Formula; Space group; System; Theory; Remark; Calculated smallest valence-to-conduction band gap at the same k-point [eV]; expt.
MgCd2SeTe2; Cm; +1.5% uniaxial strain along [010]; GGA-PBE; -; 0.851; -
Y3CF5; P-62m; at 4 GPa; HSE06@PBE; -; 2.087; -
Ge2As2Te5; P-3m1; +0.75% uniaxial strain along [11-20]; rev-vdW-DF2; doubtful: the k-points may have missed a band edge, or a crossing of bands; 0.353; -
HfSi3C4; P3m1; at 1.5 GPa; HSE; -; 1.613; -
HfZr2GeO8; I-4; -; GGA-PBEsol; -; 4.296; -
Rb5PH2; P4/mmm; -; PBE0; -; 1.495; -
zinc-blende SiGe; F-43m; -; r²SCAN; -; 2.139; -
CsBr; F-43m; -; PBE0; -; 6.091; CsBr (Pm-3m): band gap 7.3 eV
Cs5Cl3Br2; Cmmm; +1% uniaxial strain along [010]; PBE0@PBE; -; 6.807; -
YSeH; P-6m2; -; GW (G₀W₀@LDA); -; 2.882; -
Ge3Si3N8; R3; -; HSE; -; 4.775; -
MgPbC2N4; C2/m; -; GGA-PBE; -; 1.594; -
BaCaHf2O6; I-42m; -; HSE06@PBE; -; 5.904; -
Mo2S3Se; P3m1; -; optB88-vdW; -; 1.197; -
SnSi2N4; P21/m; -; r²SCAN; -; 2.835; -
SnC2O6; C222; -; HSE06@PBE; -; 3.827; -
BN; F-43m; -; GW (G₀W₀@PBE); -; 10.96; BN (hexagonal (layered), P63/mmc): smallest direct gap 6.42 eV (film, 300 K, photocurrent excitation spectroscopy)
CuAu-ordered Ga2PAs; -; -; GW (G₀W₀@PBE); -; 1.728; GaP0.5As0.5 (alloy, F-43m): smallest direct gap 2.04 eV (polycrystal, 1e+17 carriers per cm³, 300 K, electroreflectance)
TiO2; P6422; -3% biaxial strain in the (0001) plane; HSE; -; 5.196; unstrained TiO2 (anatase, I41/amd): smallest direct gap 3.5 eV
CaMgCd2Cl8; P2/m; +1.12% shear strain between [010] and [100]; optB88-vdW; -; 3.738; -
SiGeN2F2; Cmmm; -; r2SCAN+D3(BJ); -; 2.461; -
WMoO6; -; 2D slab, +2.4% uniaxial strain along a shortest lattice vector; PW91; -; 1.744; -
HfSn3Se6S2; -; 2D slab, +0.75% biaxial strain in its plane; PBE0@PBE; -; 1.684; -
HfO2; P42/nmc; -; GW (G₀W₀@PBE); -; 6.431; HfO2 (phase not stated): smallest direct gap 5.9 eV